Formula; Space group; System; Theory; Remark; Calculated band gap [eV]; measured
La3CoBi; I4/mcm; -; HSE06; -; 0.00; -
AuIn2Sn2Sb; R-3m; (11-20) surface, t_film = 5.4 Å; r2SCAN+SOC; -; 0.00; -
Pt4Pd5Ge4; I4/m; (1 0 1) surface, t_film = 11.1 Å; HSE06; -; 0.00; -
Na3Tl2Br5; C2/m; (100) surface, 12.6 Å film; HSE06; -; 4.34; -
titanium dioxide-II; Pbcn; -; OFR2; -; 2.69; TiO2 (Pbcn): band gap = 3.18 eV (powder, nanostructure, valence-loss EELS and UV-VIS diffuse reflectance)
ZrTi6Ge4; R-3m; (0001) surface, t_film = 7.0 Å; PBEsol; -; 0.00; -
Hf2Fe2Cu; C2/c; -; HSE06; -; 0.00; -
AgLaO2; R-3m; -; HSE06; -; 4.20; -
Sr4ZnIn3; P4/mmm; (1 1 0) surface, t_film = 8.3 Å; HSE06; -; 0.00; -
Na2LiRhH6; Fm-3m; -; LDA; -; 2.95; -
TaNi6Cu5; P2/m; (0 0 1) surface, t_film = 18.4 Å; r2SCAN; -; 0.00; -
Ag2Te3S; Cc; (010) surface, 18.1 Å film; BEEF-vdW; doubtful: so small a gap may close between the k-points; 0.06; -
Mg2MnNi3; P63/mmc; (10-10) surface, t_film = 8.4 Å; HISS; -; 0.00; -
YPd3Au4; Immm; (0 1 0) surface, t_film = 10.3 Å; r2SCAN; -; 0.00; -
IrPdZnSn; I-4m2; (1 0 0) surface, t_film = 12.4 Å; HSE06; -; 0.00; -
BiAsSe; Pnma; (1 1 0) surface, t_film = 3.5 Å; r2SCAN; -; 0.56; -